[r²SCAN] Cd2TaN3 (space group C2/m), +0.8% uniaxial strain along [100]: cell volume per atom = 13 Å3/atom
[HSE06@PBE] GeO8Sn3 (space group Pmmm): theoretical min. direct gap = 2.610 eV
[GGA-PBEsol] F5FrMnRb (space group Pmmm): magnetic moment per atom = 0.0 Bohr magnetons per atom
[GGA-PBEsol] Au3Cu2La2 (space group C2/m), lattice parameters set to La2Pd2Au3 values: DOS near EF (about ±0.2 eV) = 0.661 states/eV per atom
[r2SCAN+D3(BJ)-ATM+SOC] Mo4Ru3 (space group I4/mmm): DOS near EF (about ±0.2 eV) = 1.167 states/eV per atom
[MACE-MPA-0 (machine-learned potential)] Cu7Fe (space group Fm-3m) (remark: without LO-TO splitting): maximum zone-center phonon frequency (no LO-TO splitting) = 240 cm^-1
[revTPSS] pyrochlore Bi2Sn2O7 (space group Fd-3m), +2% uniaxial strain along [110]: theoretical min. direct gap = 2.929 eV
[r²SCAN] Zr6Cr (space group R-3): cell volume per atom = 21 Å3/atom
[GGA-PBEsol] AsNiPt5 (space group P4/mmm): cell volume per atom = 15 Å3/atom
[PBEsol+DMFT] Ni7Sn (space group P-6m2): largest screened d-shell local moment in the paramagnetic phase = 0.324 μ_B, highest instantaneous on-site magnetic moment of the d electrons = 1.045 μ_B, quasiparticle mass renormalisation = 2.042
[HSE06+D3] Al2MgO6Sn (space group P-3m1): theoretical VBM–CBM gap = 1.7 eV
[vdW-DF3-opt2] PdSe (space group Fm-3m): cell volume per atom = 18 Å3/atom [measured: PdSe (P42/mbc): volume 19.50 Å³/atom (153 K, diffraction)]
[r²SCAN] AlC3Hf5Ta (space group P3m1): DOS near EF (about ±0.2 eV) = 0.502 states/eV per atom
[GGA-PBEsol] ReTa4 (space group I4/m): cell volume per atom = 17 Å3/atom
[PET-OMat-S (machine-learned potential)] Cd3MgS3Te (space group P3m1): lowest Γ-point phonon frequency excluding acoustic modes (imaginary reported as negative) = 17.09 cm^-1
[GGA-PBEsol] ZrSnSi2O8 (space group I-4), +3% biaxial strain in the (001) plane: cell volume per atom = 10 Å3/atom
[r2SCAN+D3(BJ)] BaGa5Ir2 (space group Immm), sheared by +4.5% between the [001] and [100] axes: DOS near EF (about ±0.2 eV) = 0.404 states/eV per atom, E_strain = 4.037 meV per atom, shear stress = 1.441 GPa
[r²SCAN] B3Cr (space group R-3m): DOS near EF (about ±0.2 eV) = 0.166 states/eV per atom
[optB88-vdW] Ba4Cu2Au (space group P-1), C2/m order: theoretical VBM–CBM gap = 0.0 eV
[r²SCAN] BaIrO2 (space group Cmcm), +2% biaxial (010) strain at constant perpendicular cell length (remark: doubtful): E_strain = 8.526 meV per atom
[r²SCAN] B3Ir2 (space group P63/mmc): DOS near EF (about ±0.2 eV) = 0.210 states/eV per atom
[PBEsol+DMFT] BGe2Mn6 (space group P-62m): largest screened d-shell local moment in the paramagnetic phase = 2.880 μ_B, highest instantaneous on-site magnetic moment of the d electrons = 3.201 μ_B
[r²SCAN] AsCuZn (space group P63mc), (11-20) biaxial strain, ε = -1.5%: cell volume per atom = 17 Å3/atom
[MACE-MPA-0 (machine-learned potential)] Ag2O4PbSn (space group P-6m2): heat of formation = -0.8 eV atom⁻¹
[LDA] NOSb (space group I212121) (remark: doubtful: it relaxed to a cell whose proportions differ from the given one's by over 8%): cell volume per atom = 19 Å3/atom
[HSE06@PBE] BaCdAsF (space group P4/nmm): theoretical VBM–CBM gap = 1.6 eV
[MACE-MPA-0 (machine-learned potential)] In2Ni3Pd2 (space group C2/m): Voigt–Reuss–Hill shear modulus = 36.34 GPa, polycrystalline Young's modulus (Hill) = 99.75 GPa, Poisson's ratio νH in the Hill approximation = 0.372, vL (polycrystal) = 4.250 km s⁻¹, shear sound speed (polycrystalline) = 1.916 km s⁻¹, Debye temperature ΘD from the average sound velocity = 261.9 K
[HSE06] Hg2MgSeTe2 (space group P3m1), lattice parameters set to Hg2CdSeTe2 values: theoretical min. direct gap = 0.539 eV
[r²SCAN] Nb5V2 (space group I4/mmm), (001) biaxial strain, ε = -1.2% (remark: doubtful: the average over energy may be far from the value at the Fermi level itself, and can even change the other way): DOS near EF (about ±0.2 eV) = 1.443 states/eV per atom
[r²SCAN] 1T-PdS2: DOS near EF (about ±0.2 eV) = 0.277 states/eV per atom, average band velocity magnitude at EF = 3.923 10⁵ m/s
[MACE-MPA-0 (machine-learned potential)] As6Pt4Sr (space group C2/c): cell volume per atom = 20 Å3/atom
[WC] Li2Ta2SeTe3 (space group P3m1): electron effective mass = 0.42 mₑ